DFT results

compound & symmetry & case & theory & remark & result & measured \\
\hline
As$_{3}$GaIn$_{3}$P & P4/mmm & (001) plane strained biaxially by -1.2% & LDA & - & electronic DOS in a window of about ±0.2 eV centered on the Fermi energy 0.543 states/eV per atom & - \\
Ru$_{3}$V$_{5}$ & P4/mmm & (001) plane strained biaxially by +1.5% & HSE06 & - & electronic DOS in a window of about ±0.2 eV centered on the Fermi energy 0.704 states/eV per atom; strain-induced change in total energy 9.825 meV/atom; mean in-plane stress σ$_{∥}$ (positive = tensile) 7.987 GPa & - \\
La (lanthanum) & Im$\bar{3}$m & - & LAK & - & electronic DOS in a window of about ±0.2 eV centered on the Fermi energy 2.622 states/eV per atom; average v$_{F}$ 3.007 10⁵ m/s & - \\
Sn5SiC4 & R3m & at 8 GPa & rev-vdW-DF2 & doubtful: the k-mesh, or the interpolation on it, may be too coarse & electronic DOS in a window of about ±0.2 eV centered on the Fermi energy 0.361 states/eV per atom & - \\
CuCo5 & Cmmm & +2.25% biaxial strain in the (100) plane & optB88-vdW & - & electronic DOS in a window of about ±0.2 eV centered on the Fermi energy 1.084 states/eV per atom; spin polarisation in the vicinity of the Fermi level -69.77 %; largest atomic spin magnetic moment 1.667 Bohr magnetons & - \\
L12 Fe$_{3}$Ga & - & +1% uniaxial deformation along [110] & OFR2 & - & electronic DOS in a window of about ±0.2 eV centered on the Fermi energy 0.438 states/eV per atom; average v$_{F}$ 3.020 10⁵ m/s; spin polarisation in the vicinity of the Fermi level -34.36 %; largest atomic spin magnetic moment 2.411 Bohr magnetons; strain-induced change in total energy 0.471 meV/atom; σ$_{uniaxial}$ (tensile > 0) 1.141 GPa & unstrained Fe3Ga (Fm-3m): ordered moment = 1.7 μB (for Fe) \\
BePb4S5 & R-3m & - & PBEsol & - & electronic DOS in a window of about ±0.2 eV centered on the Fermi energy 0.043 states/eV per atom & - \\
Se$_{2}$Y$_{3}$ & R$\bar{3}$m & lattice fixed to that of In$_{3}$Se$_{2}$ & MS1 & - & electronic DOS in a window of about ±0.2 eV centered on the Fermi energy 0.799 states/eV per atom & - \\